Benchmark for HfRuSi (P-62m)

Lattice constant a: calculated: r²SCAN 6.623 Å | experiment: 6.643 Å
Lattice constant c: calculated: r²SCAN 3.664 Å | experiment: 3.646 Å